Simulation summary

rVV10 gives O3 Sn2 Zn1 (space group Pmn2$_{1}$) an orientationally averaged effective hole mass (harmonic average) of 0.592 mₑ, a Voigt–Reuss–Hill shear modulus of 11.16 GPa, an isotropic Young's modulus in the Voigt–Reuss–Hill (VRH) scheme of 29.10 GPa and a ν$_{VRH}$ of 0.304. r2SCAN+SOC predicts that Sc7Ge2Te2 (space group Imm2) has a DOS within ~0.4 eV of E$_{F}$ of 0.884 states/eV per atom. DFT (PBEsol) gives neutral $\mathrm{Mg_{In}}$ (site 4 of 4) in In9 Mg2 Sr1 (space group P4/mmm) (24-atom cell) a DOS within ~0.4 eV of E$_{F}$ of 0.442 states/eV per atom. HSE06 hybrid DFT gives Ba4 Co3 Ga8 Ni1 (space group Cm) (remark: doubtful: it includes the strain energy of another functional's geometry) an E$_{form}$ of -0.20 eV per atom. DFT (PBEsol) gives Ag1 Cu2 Pd3 (10$\bar{1}$0) (space group P$\bar{3}$m1) (4.7 Å film) a theoretical band-gap energy of 0.00 eV. DFT (PBEsol) gives C1 Ga1 Mn1 Ti1 (10$\bar{1}$0) (space group P6$_{3}$mc) (10.2 Å film) (remark: doubtful) a net spin moment of 0.25 μ_B/atom. rVV10 gives a 2D form of Br1 I1 Sc1 (space group P2$_{1}$/m) (3 layers) (remark: doubtful: the cells may differ in a second way, such as a distortion that only some of them made, so their differences needn't come from the stated change) a DOS within ~0.2 eV of E$_{F}$ of 0.753 states/eV per atom. HSE06 hybrid DFT predicts that Mo2 Ta1 Ti1 (110) (space group P4mm) (11.1 Å film) has a theoretical band-gap energy of 0.00 eV. TM predicts that Al7 Ba3 Mg2 (space group R$\bar{3}$m) has a DOS within ~0.4 eV of E$_{F}$ of 0.458 states/eV per atom. HSE06 hybrid DFT gives P1 Te1 Y2 (space group R3m) a K$_{0}$ of 77 GPa. PBEsol+DMFT predicts that Fe substituting for Co (next to 6 Al, 2 Co and 4 Ta) in Ta2Co3Al3 (space group P-4m2) (1 in 12) has a long-time d-shell moment in the paramagnet (maximum over sites) of 1.475 μ_B and a max. instantaneous d moment of 2.181 μ_B. r2SCAN meta-GGA gives $\mathrm{Co_{Sn}}$ in Ir1 Sn2 (space group Fm$\bar{3}$m) (1 in 16) a unit cell dimension a of 6.329 angstrom, an average distance from the impurity site to the 4 nearest atoms of 2.702 angstrom and a per-atom volume change ΔV/V$_{0}$ of -1.522 %. r2SCAN meta-GGA predicts that Br3 Cs1 Sr1 (11$\bar{2}$0) (space group R$\bar{3}$) (8.1 Å film) has an electron affinity of 1.92 eV. r2SCAN+SOC predicts that HfTi2Al4 (space group I4/mmm) has a volume per atom of 16.9 Å³ per atom. HSE12 gives Co1 Ir1 (10$\bar{1}$1) (space group R$\bar{3}$m) (6.8 Å film) (remark: doubtful: the cells may be in different spin or electronic states, so their differences needn't come from the stated change) a DOS within ~0.2 eV of E$_{F}$ of 0.353 states/eV per atom, a near-E$_{F}$ spin polarization of 13.37 % and a max. atomic spin moment m$_{s}$ of 2.290 μ_B. r2SCAN meta-GGA predicts that Ge3 Si2 Sn3 (space group Cm) has an E$_{form}$ of 0.07 eV per atom. SOGGA gives In1 Nb6 Ta1 (space group Pm$\bar{3}$) a DOS within ~0.4 eV of E$_{F}$ of 0.989 states/eV per atom. HSE06 hybrid DFT gives K substituting for Rb in Rb2AsH (space group Cmcm) (1 in 16) a theoretical widest band gap in the vicinity of the Fermi level of 1.626 eV and a theoretical E$_{LUMO}$ − E$_{HOMO}$ of 1.626 eV. HSE12s gives Sc1 Si8 Y7 (space group C2/m) (close pair) (remark: doubtful: it includes the strain energy of another functional's geometry) a pair interaction energy (negative = attractive) of -0.034 eV. r2SCAN meta-GGA gives Mn1 P1 Pt5 (space group P4/mmm) a DOS within ~0.4 eV of E$_{F}$ of 0.407 states/eV per atom, a near-E$_{F}$ spin polarization of 21.73 % and a max. atomic spin moment m$_{s}$ of 4.275 μ_B. Experimentally, it has an ordered moment of 3.051 μB (for Mn, 9 K, powder neutron diffraction). MGGAC predicts that $\mathrm{Nb_{Mo}}$ (8-fold site) in Mo3 Ti2 (space group R$\bar{3}$m) (1 in 21) has a DOS within ~0.4 eV of E$_{F}$ of 1.002 states/eV per atom. vdW-DF2 predicts that Ag1 Ca1 Cu2 Ni2 (space group Imm2) has a volume per atom of 16.0 Å³ per atom. r2SCAN+rVV10 predicts that Mo2 Ta3 W2 (010) (space group P$\bar{1}$) (11.9 Å film) has a DOS within ~0.2 eV of E$_{F}$ of 0.755 states/eV per atom. rev-vdW-DF2 gives Ag2 Ru1 V1 (100) (space group P4/nmm) (8.8 Å film) a workfunction of 4.49 eV. HSE06 hybrid DFT predicts that $\mathrm{Zn_{Cu}}$ in Cu1 Sb1 Yb1 (space group P6$_{3}$/mmc) (1 in 8) (remark: doubtful: it includes the strain energy of another functional's geometry) has a substitution energy of 0.78 eV. DFT (PBEsol) gives Al1 Co1 La1 (010) (space group C2/m) (6.6 Å film) a workfunction of 3.29 eV. OFR2 predicts that neutral $\mathrm{V_{Se}}$ (next to 6 Zr) in C1 Se1 Ti1 Zr1 (space group P$\bar{6}$m2) (32-atom cell, from the pure elements) (remark: doubtful: it includes the strain energy of another functional's geometry) has a defect formation energy of 3.77 eV. PET-MAD-S 1.6 (machine-learned potential) predicts that the (100) surface of Ba5Sr4 (space group I4/mmm) (14.3 Å film) has a surface formation energy of 0.34 J/m². DFT (PBEsol) gives Ag1 Se3 Ta1 (space group Cmcm) an E$_{form}$ of -0.54 eV per atom. PET-OMat-S (machine-learned potential) gives Be1 Hg3 S3 Te1 (space group Amm2) a transverse acoustic velocity v$_{T}$ in polycrystalline form of 1.704 km s⁻¹ and a Debye temperature from elastic constants of 192.7 K. r2SCAN+D3(BJ) predicts that Hf1 S4 Se2 Sn2 (space group C2/m) (remark: doubtful) has an orientationally averaged effective hole mass (harmonic average) of 0.520 mₑ. MS2 gives $\mathrm{Zr_{Hf}}$ in Ge1 Hf2 (space group I4/mcm) (1 in 16) a DOS within ~0.4 eV of E$_{F}$ of 0.443 states/eV per atom.